Computed values

[HISS] Na2In2OSe3 (space group C2) (remark: without LO-TO splitting): maximum zone-center phonon frequency (no LO-TO splitting) = 564 1/cm
[DFT (PBEsol)] LiGaO2 (space group I4_1/amd) (remark: doubtful: two programs disagree under PBEsol): lattice thermal conductivity in the c direction at 300 K = 8.551 W/m·K [experimental value: LiGaO2 (Pna21): thermal conductivity 17 W/(m K) (single crystal, 295 K, 3-omega)]
[PET-OMat-S+D3(BJ) (machine-learned potential)] MgCd2Cl6 (space group C2/m): bulk elastic modulus = 22 GPa
[r2SCAN meta-GGA] NbO (space group Pm-3m), -0.5% uniaxial strain along [111]: volume = 12.5 Å³/atom [experimental value: unstrained NbO (Pm-3m): volume 12.44 Å³/atom (diffraction)]
[DFT (PBEsol)] Sc3Ir2Ag (space group Cmmm), using the Sc3Ir2Cu cell parameters: electron-phonon coupling parameter = 0.248, mean free path of electrons at 300 K = 11.61 nm
[r2SCAN meta-GGA] Au2CdSnTe4 (space group I-42m): volume = 33.3 Å³/atom
[DFT-LDA] MgZnO2 (space group I-42d): formation energy per atom = -2.33 eV/atom
[DFT (PBEsol)] Si3Ge2Sn (space group I-4m2), -1.2% axial strain in the [001] direction: volume = 22.9 Å³/atom
[HSE06 hybrid DFT] Al3NbO7 (space group Cmcm): min. optical phonon freq. at Γ (imag. as negative) = -183.3 1/cm
[r2SCAN meta-GGA] SrO (space group P6_3/mmc): highest zone-center phonon frequency of the computed cell = 479.6 1/cm
[HSE06 hybrid DFT] PdSnSb2 (space group Cmmm) (remark: without LO-TO splitting): maximum zone-center phonon frequency (no LO-TO splitting) = 187 1/cm
[HSE06 hybrid DFT] CrB-type YGe (space group Cmcm), +1.6% biaxial strain in the (001) plane: N(E) within ~0.2 eV of E_F = 0.384 states/eV per atom, average v_F = 5.782 10⁵ m/s, strain energy = 6.862 meV/atom, half-trace of the in-plane stress tensor (compression negative) = 2.840 GPa